MoWS$_{4}$ (Cm), 2D slab, 3 layers | HSE06@PBE | calculated direct band gap: 2.134 eV; vs measured: bulk MoWS4 (alloy, P63/mmc): smallest direct gap 1.92 eV (80 K, reflectance)
In$_{3}$As$_{2}$Sb (Cm), Cd$_\text{In}$ defect (site 4 of 6), 16.7% Cd | DFT-PBE | unit-cell edge length a: 23.47 angstrom | b-axis length: 4.419 angstrom | c lattice constant: 7.754 angstrom | mean dopant-site bond length (CN = 4): 2.725 angstrom | change in cell volume per atom: -0.885 %
Ti$_{4}$Al$_{2}$CN (P$\bar{3}$m1), neutral Vac$_\text{Ti}$ defect (next to 3 N), 32-atom cell, from the pure elements | DFT-PBE | ΔE$_{f}$: 3.5 eV
TiGeSi (C2/c), (010) surface, 8.4 Å film | DFT-PBE (remark: doubtful: it includes the strain energy of another functional's geometry) | specific surface energy: 1.4 J m⁻²
Ru$_{2}$CoNiAl$_{4}$ (R$\bar{3}$m), neutral Co$_\text{Ni}$ defect, 32-atom cell, from the pure elements | rSCAN (remark: doubtful: it includes the strain energy of another functional's geometry) | ΔE$_{f}$: 0.4 eV
NaGaSSe (P3m1) | MACE-MPA-0 (machine-learned potential) | B$_{0}$: 46 GPa
titanium dioxide-II (Pbcn), neutral Vac$_\text{Ti}$ defect, 24-atom cell | DFT-HSE06 | calculated width of the largest electronic gap close to E$_{F}$: 1.311 eV | calculated gap between the highest occupied and lowest unoccupied levels: 0.863 eV | net μ$_{spin}$ per cell: 4 μ_B | largest local spin magnetic moment μ$_{spin}$: 0.739 μ_B; vs measured: TiO2 (Pbcn): band gap 3.18 eV (powder, nanostructure, valence-loss EELS and UV-VIS diffuse reflectance)
molybdenum ditelluride (MoTe$_{2}$) (P2$_{1}$/m), 2D slab, 1 layer | DFT-r2SCAN | electronic DOS in a window of about ±0.2 eV centered on the Fermi energy: 0.226 states/eV per atom
iridium (Ir) | DFT-PBEsol | unit-cell edge length a: 3.831 angstrom; vs measured: a = 3.839 Å
defect chalcopyrite ZnGa2Te4 (I-4) | DFT-PBE | ω$_{max}$(Γ) of the simulation cell: 203.3 1/cm
TaSiC$_{2}$ (P3m1) | DFT-r2SCAN | electronic DOS in a window of about ±0.4 eV centered on the Fermi energy: 0.234 states/eV per atom
GeSi11 (Cm), neutral Si vacancy (site 3 of 11), 36-atom cell, Si-rich | DFT-PBEsol (remark: doubtful) | ΔE$_{f}$: 3.1 eV
ScInO$_{3}$ (R3c) | DFT (LDA) | volume: 12 A^3/atom
(001)-oriented CsSbO$_{2}$ surface (C2/c), 9.4 Å film | LAK | electron affinity χ: 1.8 eV
(11$\bar{2}$0)-oriented Cd$_{2}$SeTe surface (R3m), 6.7 Å film | DFT-PBEsol | average nearest-neighbor distance: 2.642 angstrom | geometric slab thickness excluding atomic radii: 5.021 angstrom | min. internuclear distance: 2.575 angstrom
Sn2Ge3Si3 (Pm), neutral Sn vacancy (site 1 of 2), 32-atom cell | DFT-r2SCAN | mean radial shift ⟨Δr⟩ of the defect's first neighbours (negative if inward): -0.483 angstrom | largest host-atom relaxation distance: 1.188 angstrom